Compound, Symmetry, Method, Elastic shear modulus [GPa], Young modulus [GPa], experiment
CuAu2NbTe4, P-42m, r2SCAN meta-GGA, 20, 49, -
AgCuCdAlSe4, I-4, r2SCAN+rVV10, 13, 38, -
Li6Cd5SnSb4, I-4, r2SCAN meta-GGA, 26, 64, -
MnTi2O5, P-1, r2SCAN+U, 78, 204, -
Li4NbO4, I4/m, r2SCAN meta-GGA, 42, 107, -
Ta8WOsSb2, P-4m2, r2SCAN+rVV10, 103, 268, -
Al2SnTe4, I4, r2SCAN meta-GGA, 15, 37, -
ordered ScPd2Sn0.5Ge0.5, P4/mmm, DFT (PBEsol), 33, 92, -
TiTaSbO6, C2, r2SCAN meta-GGA, 69, 174, -
tungsten dioxide, P212121, r2SCAN+U, 138, 349, -
CuPt2TiO7, P-1, r2SCAN+U, 70, 187, -
B4CN2, I41/amd, DFT (PBEsol), 276, 643, -
Zr2W2O7, Fd-3m, r2SCAN+U, 94, 248, -
barium diselenide, C2/c, r2SCAN+rVV10, 13, 35, -
YTaB4, P6/mmm, r2SCAN meta-GGA, 226, 512, -
Li4ThTe4, P-3m1, r2SCAN+D4, 7, 19, -
Na2Fe4CrV5O16, C2221, r2SCAN+U, 71, 189, -
Be2BN, R-3m, r2SCAN meta-GGA, 133, 322, -
LuTh2Si6C2N9, P4bm, r2SCAN meta-GGA, 77, 196, -
rock-salt CrN, Fm-3m, r2SCAN meta-GGA, 194, 468, Young's modulus = 400 GPa (298 K)
Pt3Ge2, C2/m, DFT (PBEsol), 32, 91, -
Ca12Se3F20, C2/m, r2SCAN meta-GGA, 32, 84, -
tin monosulfide, P213, r2SCAN+rVV10, 8, 22, "SnS (Pnma): shear modulus = 23.11 GPa (polycrystal, 97% dense, ultrasonic speeds), Young's modulus = 39.6 GPa (ultrasonic pulse echo)"
PtTe, P63/mmc, r2SCAN+rVV10, 15, 44, -
YSc4O, Cmcm, r2SCAN+rVV10, 43, 108, -
ordered Mg0.5Zn0.5Se, R3m, r2SCAN+rVV10, 22, 58, -
BeZn8As6, Cmm2, r2SCAN meta-GGA, 36, 92, -
BaSr2AlP3, Cmce, r2SCAN+rVV10, 18, 48, -
Bi2OF4, R-3m, r2SCAN+rVV10, 24, 66, -
CsNaIn2Te4, P4/mcc, r2SCAN+rVV10, 12, 30, -
CaV2O5, Pmmn, r2SCAN+U, 49, 122, -
CuGe3N4, Aea2, r2SCAN+rVV10, 81, 206, -